First-principles data

LDA gives HgPb2S3 (Immm) (remark: without LO-TO splitting) a highest phonon wavenumber at q = 0 (without LO–TO splitting) of 230 cm-1.

PBEsol gives ZnHgMg2O4 (P4mm) (remark: without LO-TO splitting) a highest phonon wavenumber at q = 0 (without LO–TO splitting) of 556 cm-1.

Measurements on unstrained Cs2SiF6 (Fm-3m) find a highest zone-centre phonon of 723 cm⁻¹ (powder, infrared absorption in Nujol mull). r2SCAN+D3(BJ) predicts that caesium hexafluorosilicate (Fm-3m) (-2% uniaxial strain parallel to [111]) (remark: without LO-TO splitting) has a highest phonon wavenumber at q = 0 (without LO–TO splitting) of 722 cm-1.

PBEsol predicts that β-tritin tetranitride (remark: without LO-TO splitting) has a highest phonon wavenumber at q = 0 (without LO–TO splitting) of 761 cm-1.

PBE gives Cd3S2Se (P3m1) (remark: without LO-TO splitting) a highest phonon wavenumber at q = 0 (without LO–TO splitting) of 278 cm-1.

PBE gives B2 AgMg (Pm-3m) (remark: without LO-TO splitting) a highest phonon wavenumber at q = 0 (without LO–TO splitting) of 195 cm-1.

Experiment gives MgTiO3 (R-3) a highest zone-centre phonon of 714 cm⁻¹ (powder, 293 K, Raman spectroscopy). r²SCAN gives geikielite (MgTiO3) (R-3) (remark: without LO-TO splitting) a highest phonon wavenumber at q = 0 (without LO–TO splitting) of 716 cm-1.

SevenNet-l3i5 (machine-learned potential) predicts that Al2NiLa (Cmmm) (remark: without LO-TO splitting) has a highest phonon wavenumber at q = 0 (without LO–TO splitting) of 347 cm-1.

PBE gives tantalum digermanide (I4/mmm) (remark: doubtful: differences from other cells or methods may come from unequal k-meshes, smearings or other settings; without LO-TO splitting) a highest phonon wavenumber at q = 0 (without LO–TO splitting) of 221 cm-1.

MACE-MPA-0 (machine-learned potential) predicts that CoCdMgO3 (P3m1) (remark: without LO-TO splitting) has a highest phonon wavenumber at q = 0 (without LO–TO splitting) of 559 cm-1.

SevenNet-0 (machine-learned potential) predicts that Hf2BiKO6 (P4/mmm) (remark: without LO-TO splitting) has a highest phonon wavenumber at q = 0 (without LO–TO splitting) of 743 cm-1.

SevenNet-0 (machine-learned potential) predicts that LaAgOSe (I41md) (remark: without LO-TO splitting) has a highest phonon wavenumber at q = 0 (without LO–TO splitting) of 402 cm-1.

PBEsol gives ZnSiSb2 (P3m1) (remark: without LO-TO splitting) a highest phonon wavenumber at q = 0 (without LO–TO splitting) of 354 cm-1.

PBEsol gives HfTi2C3 (I4/mmm) (remark: without LO-TO splitting) a highest phonon wavenumber at q = 0 (without LO–TO splitting) of 677 cm-1.

PET-OMAD-S (machine-learned potential) gives NbTaCu6Se8 (P-42m) (remark: without LO-TO splitting) a highest phonon wavenumber at q = 0 (without LO–TO splitting) of 309 cm-1.

Experiment gives unstrained SiO2 (rutile (stishovite), P42/mnm) a highest zone-centre phonon of 967 cm⁻¹ (Raman scattering). BKS (force field) gives orthorhombic tridymite (SiO2) (C2221) (+1% biaxial strain in the (001) plane) (remark: without LO-TO splitting) a highest phonon wavenumber at q = 0 (without LO–TO splitting) of 1268 cm-1.

LDA predicts that AlGaAsSb (P3m1) (-0.8% (0001) biaxial strain) (remark: without LO-TO splitting) has a highest phonon wavenumber at q = 0 (without LO–TO splitting) of 338 cm-1.

GFN1-xTB (tight binding) gives HfSi4C5 (P3m1) (remark: without LO-TO splitting) a highest phonon wavenumber at q = 0 (without LO–TO splitting) of 855 cm-1.

PET-MAD-S 1.6 (machine-learned potential) predicts that Li2SrTa2S7 (I4/mmm) (remark: without LO-TO splitting) has a highest phonon wavenumber at q = 0 (without LO–TO splitting) of 403 cm-1.

LAK predicts that ZnSiN2 (P3m1) (remark: doubtful; without LO-TO splitting) has a highest phonon wavenumber at q = 0 (without LO–TO splitting) of 1032 cm-1.

MACE-MPA-0 (machine-learned potential) predicts that Ga2PAs (R3m) (lattice parameters set to In2PAs values) (remark: without LO-TO splitting) has a highest phonon wavenumber at q = 0 (without LO–TO splitting) of 255 cm-1.

PBEsol predicts that AlCuC2O6 (R-3) (remark: without LO-TO splitting) has a highest phonon wavenumber at q = 0 (without LO–TO splitting) of 1414 cm-1.

PBEsol gives a freestanding sheet of Mo2Te3S (biaxially strained in plane by +2.4%) (remark: without LO-TO splitting) a highest phonon wavenumber at q = 0 (without LO–TO splitting) of 370 cm-1.

In the lab, LiAlCl4 (orthorhombic oP12, defect wurtz-stannite type, Pmn21) shows a highest zone-centre phonon of 523 cm⁻¹ (powder, FT-Raman). PET-OMat-S (machine-learned potential) gives lithium aluminium chloride (P-42c) (remark: without LO-TO splitting) a highest phonon wavenumber at q = 0 (without LO–TO splitting) of 496 cm-1.

r²SCAN gives In2GaP2Sb (Imm2) (remark: without LO-TO splitting) a highest phonon wavenumber at q = 0 (without LO–TO splitting) of 346 cm-1.

LDA gives Na6SbBi (P-6m2) (+2% uniaxial strain parallel to [0001]) (remark: without LO-TO splitting) a highest phonon wavenumber at q = 0 (without LO–TO splitting) of 198 cm-1.

Experiment gives TiO2 (P42/mnm) a highest zone-centre phonon of 826 cm⁻¹ (rutile, B2g, highest Raman-active mode). Buckingham (force field) gives rutile TiO2 (P42/mnm) (remark: without LO-TO splitting) a highest phonon wavenumber at q = 0 (without LO–TO splitting) of 870 cm-1.

Stillinger-Weber (force field) predicts that Zn5S4Te (R3m) (remark: without LO-TO splitting) has a highest phonon wavenumber at q = 0 (without LO–TO splitting) of 453 cm-1.

PET-MAD-S 1.6 (machine-learned potential) predicts that KCsF2 (P4/mmm) (remark: without LO-TO splitting) has a highest phonon wavenumber at q = 0 (without LO–TO splitting) of 214 cm-1.

GFN1-xTB (tight binding) predicts that In5SbAs4 (I-4m2) (remark: without LO-TO splitting) has a highest phonon wavenumber at q = 0 (without LO–TO splitting) of 233 cm-1.

Experiment gives InN (F-43m) a highest zone-centre phonon of 457 cm⁻¹ (film, Raman scattering). PBEsol+D3(BJ) gives wurtzite indium mononitride (remark: without LO-TO splitting) a highest phonon wavenumber at q = 0 (without LO–TO splitting) of 580 cm-1.

Experimentally, CdS (F-43m) has a highest zone-centre phonon of 246 cm⁻¹ (film, 4.1 nm, 100 K, in situ resonant Raman). PBEsol gives zinc-blende CdS (F-43m) (at 1 GPa) (remark: without LO-TO splitting) a highest phonon wavenumber at q = 0 (without LO–TO splitting) of 240 cm-1.